zirconia (ZrO₂) (No. 137); r²SCAN (remark: doubtful: two programs disagree under PBEsol); cell volume per atom 11.3 Å³/atom [experiment: volume = 11.16 Å³/atom (diffraction)]